Calculated properties

At the r²SCAN level, tetragonal SnIn2CdP4 [#82] (temperature: 300) shows a lattice thermal conductivity in its best direction at 300 K by the Boltzmann equation in r2SCAN of 26.96 W/(m K), a mean lattice thermal conductivity with one isotope of each element at 300 K by the Boltzmann equation in r2SCAN of 27.46 W/(m K), a share of the heat-carrying phonons' scattering that is by four-phonon collisions at 300 K by the Boltzmann equation in r2SCAN of 17.2 %, a free path beyond which half of the heat is carried at 300 K by the Boltzmann equation in r2SCAN of 398.3 nm, a lattice thermal conductivity along a at 300 K by the Boltzmann equation in r2SCAN of 26.96 W/(m K) and a lattice thermal conductivity along b at 300 K by the Boltzmann equation in r2SCAN of 26.96 W/(m K).

According to r²SCAN, W [Pm-3n] has a density of 18.92 g/cm³, a cohesive energy of 7.86 eV/atom and a states at Fermi level of 0.302 per eV per atom. Measurements on it find a density of 19.1 g/cm³ (β (A15, Cr3Si type), pycnometric). Measurements on W (Im-3m) find a cohesive energy of 200 kcal/mol (0 K).

According to r²SCAN, Suzuki-type MgLi6Br8 has a share of the positive part of the expansion at 300 K that modes with a negative Grüneisen parameter cancel, by r2SCAN of 0.00 % and a thermal pressure coefficient with every mode excited by r2SCAN of 3.46 MPa/K.

According to r²SCAN, orthorhombic TiZnCuO4 [#74] has a bulk modulus of 172 GPa.

According to r²SCAN, monoclinic SnCdCu2Se2S2 [#5] has a lattice thermal conductivity along a at 300 K by the Boltzmann equation in r2SCAN of 4.13 W/(m K), a lattice thermal conductivity along b at 300 K by the Boltzmann equation in r2SCAN of 4.19 W/(m K), a lattice thermal conductivity along c at 300 K by the Boltzmann equation in r2SCAN of 4.52 W/(m K), a free path beyond which half of the heat is carried at 300 K by the Boltzmann equation in r2SCAN of 153.7 nm, a mean lattice thermal conductivity with one isotope of each element at 300 K by the Boltzmann equation in r2SCAN of 4.25 W/(m K) and a share of the heat-carrying phonons' scattering that is by four-phonon collisions in r2SCAN at 300 K of 18 %.

According to HSE06 with spin-orbit coupling where it matters, averaged at 300 K, over all directions, trigonal SiS2O8 [#147] has a mean hole mass in HSE06 of 3.54 mₑ.

According to HSE, orthorhombic Y2O2S (yttrium oxysulfide) [#71] has a calculated band gap of 4.1 eV. In the lab, Y2O2S (P-3m1) shows a band gap of 4.8 eV.

At the r²SCAN+rVV10 level, orthorhombic Bi2Ti2O7 (bismuth pyrotitanate) [#46] shows a formation energy of -2.5 eV/atom.

At the r²SCAN level, PmPd4Hg [F-43m] (remark: 4f moments left out) shows a magnetic moment of 0.0 μB/atom.

According to HSE06+D3, LiAlP2S6 [P-31c] has a magnetic moment of 0.0 μB/atom.

According to r²SCAN, cubic BeCu [#221] has a magnetic moment of 0.0 μB/atom.

At the phonons at Γ and the response to a field (r²SCAN+rVV10) level, rhombohedral Bi2PbTe4 [#166] (temperature: 600, bands: hse06, carriers: holes, doping: 19) shows a static permittivity, as AMSET was given it of 69.1 and a polar phonon's effective energy of 16 meV.

At the r²SCAN level, Fe2VAl [F-43m] shows a formation energy of -0.1 eV/atom.

At the r²SCAN level, wurtzite-derived magnesium germanium nitride shows a volume of 12 Å³/atom.

At the r²SCAN+U level, tetragonal NiPbNa2O4 [#91] shows a calculated band gap of 1.4 eV.

According to r²SCAN, triclinic Al7O23P5 [#1] has an electronic permittivity of 2.14, a lowest optical vibration at Γ of 33 cm⁻¹ and a highest vibration at Γ, with the longitudinal shift of 1288 cm⁻¹.

According to phonons alone in r²SCAN, at 300 K, trigonal Zr4CN3 [#156] (spin-orbit: if heavy) has a phonon-limited resistivity at 300 K of 43.27 μΩ cm and a mean free path of electrons at 300 K in r2SCAN, with any correction for spin-orbit coupling of 4.2 nm.

According to r²SCAN, AlBO3 [P6322] (temperature: 300, grain: 20) has a lattice thermal conductivity along c at 300 K by the Boltzmann equation in r2SCAN of 31.04 W/(m K).

According to r²SCAN, orthorhombic In5Au3La2 [#36] has a density of 9.98 g/cm³, an energy above competing phases of -4 meV/atom, a cohesive energy of 3.69 eV/atom and a states at Fermi level of 0.42 per eV per atom.

According to r²SCAN, rhombohedral Cu2Co2Ti3Sb4 [#166] has a formation energy of -0.4 eV/atom.

According to r²SCAN, orthorhombic MnHf3 [#63] has a shear modulus of 50 GPa and a Young's modulus of 130 GPa.

At the HSE level, MgAl2S4 [Imma] shows a calculated least direct gap of 4.18 eV. In the lab, MgAl2S4 (Pnma) shows an optical gap of 4.33 eV (at 13 K, by optical absorption, on a single crystal).

According to r²SCAN, monoclinic ordered Mg0.5Zn0.5AlSbTe [#6] has a density of 4.40 g/cm³ and a cohesive energy of 3.01 eV/atom.

According to r²SCAN, a (100)-oriented surface of cubic Y2Si2O7 (yttrium disilicate) [#227] has a surface energy of 1.3 J/m2.